Calculated properties

r²SCAN+D3(BJ)-ATM run on BaThP₂O₈ (C2/c), neutral O-site vacancy (site 3 of 4), 48-atom simulation cell (remark: doubtful: the cell isn't fully relaxed) finished: calculated max. energy gap near EF = 4.059 eV, calculated electronic gap between occupied and empty levels = 4.059 eV
HSE run on Sn₄Ge₄SeTe₇ (P1) finished: calculated max. energy gap near EF = 0.549 eV, calculated electronic gap between occupied and empty levels = 0.549 eV
HSE run on Gd2Sn2O7 (Fd-3m) finished: calculated max. energy gap near EF = 4.462 eV, calculated electronic gap between occupied and empty levels = 4.462 eV, largest on-site spin moment = 6.929 μB [observed: band gap = 4.9 eV (experimental value quoted from Pei et al.), ordered moment = 6 μB (pyrochlore, for Gd, 0.1 K, powder neutron diffraction)]
HSE run on SnZrGe₂O₇ (C2) finished: calculated max. energy gap near EF = 4.095 eV, calculated electronic gap between occupied and empty levels = 4.095 eV
HSE run on Cd₄Hg₃S₅Se₂ (Cm), substitutional P impurity at the S site (site 4 of 5), 1 of 15 replaced finished: calculated max. energy gap near EF = 0.777 eV, calculated electronic gap between occupied and empty levels = 0.000 eV
r²SCAN+rVV10 run on Hf₂Ti₂SnS₁₀ (hafnium titanium tin sulfide), substitutional Cl impurity at the S site (next to 1 Sn and 2 Ti) in a sheet, 1 of 30 replaced finished: calculated max. energy gap near EF = 0.918 eV, calculated electronic gap between occupied and empty levels = 0.000 eV
HSE run on Y₃CuSnS₇ (yttrium copper tin sulfide) (P6₃) finished: calculated max. energy gap near EF = 2.600 eV, calculated electronic gap between occupied and empty levels = 2.600 eV
r²SCANh run on Ga₂TeSe (P1̄) finished: calculated max. energy gap near EF = 1.104 eV, calculated electronic gap between occupied and empty levels = 1.104 eV [observed: GaTe0.5Se0.5 (alloy, monoclinic, C2/m): band gap = 1.8 eV (nanostructure, photoluminescence)]
HSE run on GdScO3 (Pnma), Er substituting for Gd, 1 in 8 (remark: doubtful) finished: calculated max. energy gap near EF = 5.711 eV
HSE run on intermetallic K₃NaZn₂Sn₂ (Pm), neutral K-site vacancy (site 2 of 3), 32-atom simulation cell (remark: doubtful: the moment doesn't fit the electron count, so bands are partly filled on this k-mesh) finished: calculated max. energy gap near EF = 0.287 eV, calculated electronic gap between occupied and empty levels = 0.000 eV, total magnetic moment per cell = 0.750 μB, largest on-site spin moment = 0.114 μB
HSE run on Rb₂P₃ (rubidium phosphide) (Fmmm), neutral interstitial F atom, 30-atom simulation cell finished: calculated max. energy gap near EF = 1.398 eV, calculated electronic gap between occupied and empty levels = 0.000 eV
r²SCAN+D3(BJ) run on In₃GaSe₂S₂ (P3m1) finished: calculated max. energy gap near EF = 0.999 eV, calculated electronic gap between occupied and empty levels = 0.999 eV
HSEsol run on AsOF (Cc) finished: calculated max. energy gap near EF = 5.439 eV, calculated electronic gap between occupied and empty levels = 5.439 eV
HSE run on Sr₂SnO₄ (strontium tin oxide) (Pbam), substitutional Sb impurity at the Sn site, 1 of 4 replaced finished: calculated max. energy gap near EF = 3.305 eV, calculated electronic gap between occupied and empty levels = 0.000 eV [observed: undoped Sr2SnO4 (Cmce): optical gap = 4.6 eV (roughly, at an unstated temperature, by optical absorption)]
HSE run on Ag₃AsS₄ (Pmn2₁) (remark: doubtful) finished: calculated max. energy gap near EF = 1.651 eV
HSE run on Y2ZrO5 (C2/c), neutral O vacancy (site 3 of 3), 32-atom cell finished: calculated max. energy gap near EF = 3.658 eV, calculated electronic gap between occupied and empty levels = 2.217 eV